Calculated properties

Calculations on MnFePtNi$_5$ intermetallic (space group Pmm2, #25) (same cell size and shape as MnFeCoNi$_5$) with DFT (PBEsol) yield a D(E) averaged from about 0.2 eV below to about 0.2 eV above E$_F$ of 0.797 states/eV per atom, a spin polarization near E$_F$ of -17.06 % and a highest spin magnetic moment among all atomic sites of 3.054 μ_B.
Calculations on Ba$_2$TiSnO$_6$ (barium titanium tin oxide) (space group Amm2, #38) (uniaxially strained by +2% along [001]) with DFT (PBE) yield a volume per atom of 14.2 A^3/atom.
Calculations on Zr$_4$CN$_3$ (space group Cmmm, #65) (+1.5% isotropic strain within the (001) plane) with DFT (PBE) yield a volume per atom of 12.6 A^3/atom.
With DFT (PBEsol), we obtain for hexagonal ErSi$_2$ (uniaxially strained by -2% along [0001]) a theoretical band gap of 0.00 eV.
With RPBE, we obtain for a two-dimensional crystal of SnO (tin oxide) a theoretical E$_g$^dir of 2.149 eV.
Calculations on In$_7$PAs$_6$ (space group R3, #146) (+1.5% isotropic strain within the (11$\bar{2}$0) plane) with GFN1-xTB (tight binding) yield a volume per atom of 28.2 A^3/atom.
Calculations on CaLaBi2O6 (space group Fm-3m) with MACE-MPA-0 (machine-learned potential) yield a G$_H$ of 34.12 GPa, a VRH-averaged elastic modulus E of 92.13 GPa, a C$_{11}$ of 234.9 GPa, a C$_{12}$ of 35.96 GPa, a C$_{44}$ of 13.36 GPa and a Poisson's ratio (Voigt–Reuss–Hill average) of 0.350.
Calculations on Ti3Pd3GeSi2 (space group P-62m) (-3.6% biaxial strain in the (0001) plane, other dimensions held) with PET-OMat-S (machine-learned potential) yield a strain-induced change in total energy of 47.46 meV atom⁻¹ and a half-trace of the in-plane stress tensor (compression negative) of -15.22 GPa.
With DFT-LDA, we obtain for h-BN (space group P63/mmc) (+1.5% biaxial strain in the (0001) plane) (remark: without LO-TO splitting) an ω$_{max}$(Γ) of 1312 1/cm. In the lab, unstrained BN (hexagonal, AA' stacking, P63/mmc) shows a highest zone-centre phonon of 1366 cm⁻¹ (Raman spectroscopy).
Calculations on Pb$_2$ZrTiO$_6$ (lead zirconium titanium oxide) (space group P4mm, #99) with DFT (PBEsol) yield a volume per atom of 13.5 A^3/atom.
With DFT (PBE), we obtain for Sc$_3$Co$_9$Sn$_3$Si$_2$ (scandium cobalt tin silicide) (space group P$\bar{6}$2m, #189) a formation energy per atom of -0.38 eV atom⁻¹.
With DFT (PBEsol), we obtain for MnSnO$_3$ (manganese tin oxide) (space group R3c, #161) (+1% isotropic strain within the (0001) plane) a net magnetization of 0.00 Bohr magnetons per atom.
Calculations on Ni$_2$AuGe (nickel gold germanide) (space group Fm$\bar{3}$m, #225) with MACE-MPA-0 (machine-learned potential) yield a lowest zone-center optical phonon frequency (negative if imaginary) of 123.9 1/cm.
Calculations on tetragonal Cu2ZnTiS4 (copper zinc titanium sulfide) (space group No. 121) with vdW-DF-cx yield a C$_{33}$ of 97.78 GPa and a C$_{44}$ of 19.75 GPa.
Calculations on Sm$_2$Fe$_4$Co$_{13}$ intermetallic (space group R3m, #160) with DFT (PBE) yield a lattice constant a of 8.371 Å and a c of 12.25 Å.
Calculations on Mo3VS7Se (space group Cm) (at 6 GPa) with PBE+D3(BJ) yield a theoretical band gap of 0.00 eV.
Calculations on HfTa$_2$Nb$_2$N$_5$ (hafnium tantalum niobium nitride) (space group I4mm, #107) (-0.75% isotropic strain within the (001) plane) with DFT (PBEsol) yield a volume per atom of 10.6 A^3/atom.
Calculations on HfAg$_3$ intermetallic (space group Pm$\bar{3}$m, #221) (same cell size and shape as HfRh$_3$) with DFT (PBE) yield an avg. NN distance r$_{NN}$ of 2.795 Å and an average Ag-site bond length (12 nearest neighbors) of 2.795 Å.
Calculations on HfCo2 (space group Fd-3m) with r2SCAN meta-GGA (remark: doubtful) yield a lowest zone-center optical phonon frequency (negative if imaginary) of 115.7 1/cm.
Calculations on Cd$_2$SeTe (space group R3m, #160) with PET-MAD-S 1.6 (machine-learned potential) yield a ΔE relative to P3m1 of 0.43 meV atom⁻¹.
Calculations on ST12 Ge with DFT (PBE) (remark: without LO-TO splitting) yield an ω$_{max}$(Γ) of 271 1/cm. In experiments on Ge (Fd-3m), the highest zone-centre phonon is 300 cm⁻¹ (at room temperature, by Raman spectroscopy, on intrinsic Ge).
With rVV10, we obtain for CdPbSe$_2$ (cadmium lead selenide) (space group P4mm, #99) (pressurized to 4 GPa) a D(E) averaged from about 0.2 eV below to about 0.2 eV above E$_F$ of 0.220 states/eV per atom and an average band velocity magnitude at E$_F$ of 3.822 10⁵ m/s.
Calculations on Co$_3$ZnF$_8$ (cobalt zinc fluoride) (space group P2/m, #10) (uniaxially strained by -3% along [010]) with WC yield a highest spin magnetic moment among all atomic sites of 2.622 μ_B.
Calculations on SnSi$_2$ (tin silicide) (space group Imm2, #44) (strained +2.25% in shear between [010] and [001]) with DFT (PBE) yield a theoretical E$_g$^dir of 0.656 eV.